Compound; Space group; Case; expt.; Theory; Remark; Result
rutile TiO2; -; Cl_O center, 1 in every 16 substituted; undoped TiO2 (rutile, P42/mnm): band gap = 3.0 eV (bulk); DFT-LDA; -; "computed widest band gap in the vicinity of the Fermi level 1.768 eV; computed energy gap between occupied and unoccupied states 0.000 eV"
ordered MgTe0.25Se0.75; P-43m; -; -; TPSS; -; "computed widest band gap in the vicinity of the Fermi level 2.307 eV; computed energy gap between occupied and unoccupied states 2.307 eV"
ZnTe; P6422; -; ZnTe (sphalerite, F-43m): band gap = 2.2 eV; PBEsol+D3(BJ); -; "computed widest band gap in the vicinity of the Fermi level 0.706 eV; computed energy gap between occupied and unoccupied states 0.706 eV"
LiF2H; R-3m; Cd_Li center, 1 in every 16 substituted; -; HSE06@PBE; -; "computed widest band gap in the vicinity of the Fermi level 6.134 eV; computed energy gap between occupied and unoccupied states 1.359 eV; net spin magnetisation per cell 1 Bohr magnetons; maximum spin magnetic moment on a single atom 0.277 Bohr magnetons"
KMgP; Cmme; -4.5% biaxial strain in the (110) plane, indexed on the ordered cell; -; HSE06 hybrid DFT; -; "computed widest band gap in the vicinity of the Fermi level 2.747 eV; computed energy gap between occupied and unoccupied states 2.747 eV"
GeBi2Te4; R3m; -; GeBi2Te4 (R-3m): optical gap = 0.23 eV (298 K); DFT (PBE); -; "computed widest band gap in the vicinity of the Fermi level 0.334 eV; computed energy gap between occupied and unoccupied states 0.334 eV"
CuAu-ordered AlGaN2; P-4m2; neutral N interstitial, 32-atom cell; -; HSE06@PBE; doubtful; computed widest band gap in the vicinity of the Fermi level 2.386 eV
Na2AgCuO4; Pm; neutral Cu_Ag center, +0.5% biaxial strain in the (100) plane of the ordered structure, 32-atom supercell; -; PBE+D3(BJ); -; "computed widest band gap in the vicinity of the Fermi level 0.505 eV; computed energy gap between occupied and unoccupied states 0.505 eV"
TaNbO5; Pmm2; neutral Nb_Ta center, calculated in a cell of 28 atoms; -; DFT (PBEsol); -; "computed widest band gap in the vicinity of the Fermi level 1.889 eV; computed energy gap between occupied and unoccupied states 1.889 eV"
OsRuAs4; P2/m; -; -; B3LYP; -; "computed widest band gap in the vicinity of the Fermi level 1.586 eV; computed energy gap between occupied and unoccupied states 1.586 eV"
MgZnIn4O8; F-43m; F_O center (next to 3 In and 1 Zn), 3.12% F-doped; -; DFT-LDA; -; "computed widest band gap in the vicinity of the Fermi level 1.323 eV; computed energy gap between occupied and unoccupied states 0.000 eV"
SnPt3S4Se4; P2/m; neutral Pt_Se center (next to 1 Pt and 2 Sn), calculated in a cell of 24 atoms; -; HSEsol; -; "computed widest band gap in the vicinity of the Fermi level 0.612 eV; computed energy gap between occupied and unoccupied states 0.612 eV"
ZnSiN2; R-3m; Li_Zn center, 1 in every 7 substituted; -; DFT (PBE); -; "computed widest band gap in the vicinity of the Fermi level 2.748 eV; computed energy gap between occupied and unoccupied states 0.000 eV"
B2S2Te; I41md; Sn substituting for B, 1 in 12; -; DFT (PBE); doubtful: the moment doesn't fit the electron count, so bands are partly filled on this k-mesh; "computed widest band gap in the vicinity of the Fermi level 0.781 eV; computed energy gap between occupied and unoccupied states 0.000 eV"
rhombohedral perovskite CsGeBr3; -; neutral Br_i center, calculated in a cell of 35 atoms; -; DFT (PBEsol); -; "computed widest band gap in the vicinity of the Fermi level 0.939 eV; computed energy gap between occupied and unoccupied states 0.000 eV"
HfZrGe2O8; C2; neutral F_i center, calculated in a cell of 24 atoms; -; HSE06@PBE; -; "computed widest band gap in the vicinity of the Fermi level 4.455 eV; computed energy gap between occupied and unoccupied states 1.106 eV; net spin magnetisation per cell 1 Bohr magnetons; maximum spin magnetic moment on a single atom 0.194 Bohr magnetons"
InGa2AlO6; Cm; -; -; HSE06@PBE; -; "computed widest band gap in the vicinity of the Fermi level 3.792 eV; computed energy gap between occupied and unoccupied states 3.792 eV"
ordered In0.4Al0.6As; Cm; -; -; HSE03; -; "computed widest band gap in the vicinity of the Fermi level 1.400 eV; computed energy gap between occupied and unoccupied states 1.400 eV"
famatinite-type Ga0.75Al0.25As; -; neutral As_Al center, calculated in a cell of 40 atoms; Ga0.75Al0.25As (alloy, F-43m): band gap = 1.81 eV (film, 300 K, direct, reflectivity); HSE06@PBE; -; "computed widest band gap in the vicinity of the Fermi level 0.699 eV; computed energy gap between occupied and unoccupied states 0.593 eV"
LiLaTi2O6; Pmm2; Nb_Ti center, 1 in every 8 substituted; -; r2SCAN+D3(BJ); doubtful: the moment doesn't fit the electron count, so bands are partly filled on this k-mesh; "computed widest band gap in the vicinity of the Fermi level 2.345 eV; computed energy gap between occupied and unoccupied states 0.000 eV"
rock-salt CsCl; Fm-3m; -; CsCl (Pm-3m): band gap = 8.4 eV (approximate, exciton absorption not clearly separated, optical absorption); HSE06@PBE; -; "computed widest band gap in the vicinity of the Fermi level 6.174 eV; computed energy gap between occupied and unoccupied states 6.174 eV"
ZrSSe; P1; Ga_Zr center (next to 3 S and 3 Se), 1 in every 12 substituted; undoped ZrSSe (alloy, P-3m1): band gap = 1.32 eV (optical absorption); r2SCAN+rVV10; -; "computed widest band gap in the vicinity of the Fermi level 0.957 eV; computed energy gap between occupied and unoccupied states 0.000 eV"
KBa3Ru2O9; P63/mmc; neutral O_i center, calculated in a cell of 30 atoms; -; HSE03; -; "computed widest band gap in the vicinity of the Fermi level 0.346 eV; computed energy gap between occupied and unoccupied states 0.073 eV; net spin magnetisation per cell 8 Bohr magnetons; maximum spin magnetic moment on a single atom 1.421 Bohr magnetons"
Li2Zn2PAs; R3m; Si_P center, +1.2% (0001) biaxial strain ({111} of the parent cubic lattice), 1 out of 4 replaced; -; r2SCAN meta-GGA; -; "computed widest band gap in the vicinity of the Fermi level 1.009 eV; computed energy gap between occupied and unoccupied states 0.000 eV"
ordered RuGe0.25Si0.75; R3; -; -; PBE0@PBE; -; "computed widest band gap in the vicinity of the Fermi level 1.298 eV; computed energy gap between occupied and unoccupied states 1.298 eV"
B-Ta2O5; -; -; Ta2O5 (phase not stated): band gap = 4.0 eV; HSE06@PBE; -; "computed widest band gap in the vicinity of the Fermi level 5.006 eV; computed energy gap between occupied and unoccupied states 5.006 eV"
Zn2SeTe; R3m; neutral Te vacancy, under +0.5% of biaxial strain in the (0001) plane ({111} on the underlying cubic axes), 28-atom cell; undoped ZnSe0.5Te0.5 (alloy, F-43m): band gap = 2.3 eV; HSEsol; -; "computed widest band gap in the vicinity of the Fermi level 2.128 eV; computed energy gap between occupied and unoccupied states 2.128 eV"
Sc3InN4; I4/mmm; neutral Sc-on-In antisite, 32-atom cell; -; HSE06 hybrid DFT; -; "computed widest band gap in the vicinity of the Fermi level 1.528 eV; computed energy gap between occupied and unoccupied states 1.528 eV"
HfZr2TiO8; I-4; vanadium atom occupying a Ti lattice site, 1 in every 4 substituted; -; DFT (PBEsol); -; "computed widest band gap in the vicinity of the Fermi level 2.343 eV; computed energy gap between occupied and unoccupied states 0.000 eV"
wurtzite AlN; -; -; band gap = 6.0 eV (direct); HSE06@PBE; -; "computed widest band gap in the vicinity of the Fermi level 5.601 eV; computed energy gap between occupied and unoccupied states 5.601 eV"
HfSiO4; Cmmm; -; HfSiO4 (amorphous): band gap = 6.0 eV; PW91; -; "computed widest band gap in the vicinity of the Fermi level 1.723 eV; computed energy gap between occupied and unoccupied states 1.723 eV"
double perovskite Cs2NaYF6; -; Lu_Y center, 1 in every 4 substituted; -; DFT (PBE); -; "computed widest band gap in the vicinity of the Fermi level 6.693 eV; computed energy gap between occupied and unoccupied states 6.693 eV"